Computed values

LuCoZnGa4 [P4/mmm] | DFT (r2SCAN) | density 8.48 g/cm³ | cohesive energy 3.53 eV/atom | states at Fermi level 0.328 per eV per atom
ordered ZrBr1.5Cl1.5 [P-62m] | r²SCAN+rVV10 | density 3.80 g/cm³ | energy above competing phases 1 meV/atom
Rb5Te3 [I4/m] | hybrid DFT (HSE06) | calculated least direct gap 1.16 eV
Cs2MnPdCl6 [R-3m] | r²SCAN+U+rVV10 | energy of formation -1.67 eV/atom
Li3YP2 [P-3m1] | DFT (r2SCAN) | calculated band gap 0.57 eV
RbCdBr3 [Pnma] | HSEsol | calculated least direct gap 4.17 eV | density 4.71 g/cm³ | energy above competing phases -12 meV/atom; vs experimental value: density = 4.68 g/cm³ (NH4CdCl3 type)
corundum-type thallic oxide | DFT (r2SCAN) | density 10.54 g/cm³ | energy above competing phases 23 meV/atom | cohesive energy 3.30 eV/atom | states at Fermi level 0.04 per eV per atom; vs experimental value: Tl2O3 (Ia-3): density = 10.11 g/cm³, cohesive energy = 3.12 eV per atom (heats of formation)
Cs2NaVO4 [P21/m] | r²SCAN+rVV10 | bulk modulus 40 GPa
cesium tetrafluoroaurate [P4/mbm] | DFT (r2SCAN) | calculated band gap 3.12 eV
Ba2CoTaSe6 [P-3m1] | DFT (r2SCAN) | energy of formation -1.34 eV/atom
FeScO3 [R-3] | r²SCAN+U | largest atomic moment 3.98 μB | magnetisation 0.00 T | lead of parallel spins over the best other order -6 meV per magnetic atom; vs experimental value: FeScO3 (R3c): ordered moment = 3.71 μB (for Fe, 5 K, neutron powder diffraction)
Cr3V3O10 [P-1] | r²SCAN+U | largest atomic moment 2.44 μB | magnetisation 0.00 T | lead of parallel spins over the best other order -2.5 meV per magnetic atom